Computed values

rSCAN run on hafnium platinum sulfide Hf3PtS8 [P-3m1] finished: conduction-band effective mass = 0.61 m_0
HSE06@PBE run on ordered In0.5Ga0.5N [R3m], sheared by +1.2% between the [11-20] and [1-100] axes finished: theoretical Eg = 1.12 eV [experiment: In0.5Ga0.5N (alloy, wurtzite, P63mc): band gap 1.75 eV (film, 295 K, optical absorption)]
PBEsol run on Tl2SeCl4Br2 [I4/mmm] finished: theoretical Eg (direct) = 2.225 eV
SevenNet-l3i5+D3(BJ) (machine-learned potential) run on strontium titanate [P4mm] finished: ΔHf = -3.24 eV/atom [experiment: SrTiO3 (cubic, Pm-3m): formation enthalpy -1670.7 kJ/mol (298 K)]
PBEsol run on hafnium vanadium carbide HfV2C2 [R-3m], uniaxially strained by +1.5% along [11-20] finished: volume per atom = 11.5 Å^3/atom
LDA run on intermetallic RhCoRu2Ni2 [Cm] finished: electronic DOS in a window of about ±0.4 eV centered on the Fermi energy = 1.500 states/eV per atom, DOS spin polarization near EF = -5.77 %, largest atomic spin magnetic moment = 1.088 Bohr magnetons
optB88-vdW run on BaIrRh2In4 [R-3m] (remark: doubtful: it includes the strain energy of another functional's geometry) finished: ΔHf = -0.25 eV/atom
r2SCAN+D3(BJ) run on C6H2B2Cl2O4 [P-1], under 1 GPa pressure finished: volume per atom = 11.9 Å^3/atom [experiment: C6H2B2Cl2O4 (P-1) at ambient pressure: volume 13.04 Å³/atom (100 K, diffraction)]
mTASK run on vanadium nickel silicide VNi6Si [P4/mmm], uniaxially strained by +1.6% along [100] finished: electronic DOS in a window of about ±0.2 eV centered on the Fermi energy = 0.646 states/eV per atom
PBEsol run on sodium manganese fluoride Na2MnF6 [C2/m], in the unit cell of Ag2MnF6 finished: mean nearest-neighbor separation = 1.943 angstrom, mean bond length between the Na site and its 6 nearest neighbours = 2.392 angstrom
PBEsol run on Hf3GeN [Cmcm], +1.6% biaxial strain in the (100) plane finished: electronic DOS in a window of about ±0.2 eV centered on the Fermi energy = 0.385 states/eV per atom, strain energy per atom = 6.391 meV atom⁻¹, mean in-plane stress (negative in compression) = 4.169 GPa
MACE-MPA-0 (machine-learned potential) run on intermetallic TaWFe2Co8 [P-4m2] finished: incompressibility = 252 GPa
MACE-MPA-0 (machine-learned potential) run on La2Pt8NiPd [P6/mmm] finished: transverse sound velocity vt of the polycrystalline aggregate = 2.104 km s⁻¹, θD^el = 265.0 K
HSE06@PBE run on indium aluminum antimonide InAl2Sb3 [Imm2] finished: theoretical Eg = 1.40 eV
r2SCAN run on LaPtAs [I41md] finished: lattice parameter a = 4.242 angstrom, cell length c = 15.16 angstrom, D_calc = 9.953 g cm⁻³, mean nearest-neighbor separation = 2.734 angstrom
LAK run on ordered Si0.75Sn0.25 [Fm-3m] finished: electronic DOS in a window of about ±0.2 eV centered on the Fermi energy = 0.488 states/eV per atom, mean Fermi velocity ⟨vF⟩ = 14.07 10⁵ m/s
rVV10 run on Sc4Te3Se [Cmmm] finished: electronic DOS in a window of about ±0.2 eV centered on the Fermi energy = 0.693 states/eV per atom
r2SCAN0 run on C10H12N2 [Cc], at 2 GPa finished: theoretical Eg = 4.54 eV
LDA run on MoTlOF2 [P4/mmm] (remark: doubtful) finished: largest atomic spin magnetic moment = 0.000 Bohr magnetons
SCAN+rVV10 run on ScAg5As [P4/mmm] finished: electronic DOS in a window of about ±0.2 eV centered on the Fermi energy = 0.494 states/eV per atom
WC run on intermetallic VIr7 [P-6m2] finished: electronic DOS in a window of about ±0.2 eV centered on the Fermi energy = 0.873 states/eV per atom
r2SCAN run on intermetallic MgZrPd2 [P4/mmm] (remark: doubtful) finished: incompressibility = 72 GPa
r2SCAN+D3(BJ) run on ordered In0.875Ga0.125Se0.5S0.5 [P3m1], under 0.5 GPa pressure finished: theoretical Eg (direct) = 0.976 eV
HSE12 run on 3R-molybdenum diselenide [R3m], uniaxially strained by +2% along [0001], zero transverse strain finished: theoretical Eg (direct) = 2.195 eV [experiment: unstrained MoSe2 (P63/mmc): smallest direct gap 1.42 eV (bulk)]
GLLB-SC run on ZnSnSSe [P6_3mc], -1% (0001) biaxial strain finished: conduction-band effective mass = 0.47 m_0
r2SCAN run on intermetallic MnCu4In3 [P3m1] finished: electronic DOS in a window of about ±0.2 eV centered on the Fermi energy = 0.354 states/eV per atom, DOS spin polarization near EF = -5.32 %, largest atomic spin magnetic moment = 4.029 Bohr magnetons
r2SCAN+D3(BJ) run on TiNb3S4Se4 [P3m1] finished: DOS spin polarization near EF = -37.53 %, largest atomic spin magnetic moment = 0.542 Bohr magnetons
r2SCAN run on NaSr2Fe2N3 [C2/c], -1.5% uniaxial strain along [100] finished: lattice parameter a = 6.406 angstrom, length of lattice vector b = 11.46 angstrom, cell length c = 7.088 angstrom, D_calc = 4.493 g cm⁻³, mean nearest-neighbor separation = 2.111 angstrom, min. Fe–1NN distance = 1.863 angstrom
BEEF-vdW run on MoSn2SSe5 [P3m1] (remark: doubtful: it includes the strain energy of another functional's geometry) finished: ΔHf = -0.27 eV/atom
RS-DDH run on cesium silver cadmium telluride CsAgCdTe2 [I-4m2] finished: theoretical Eg (direct) = 1.819 eV, 50th-percentile optical transition energy = 5.204 eV
r2SCAN run on Ba2OTe [P4/nmm], -3% (001) biaxial strain finished: conduction-band effective mass = 0.37 m_0
LDA run on intermetallic AlMo [C2/m] finished: electronic DOS in a window of about ±0.2 eV centered on the Fermi energy = 0.630 states/eV per atom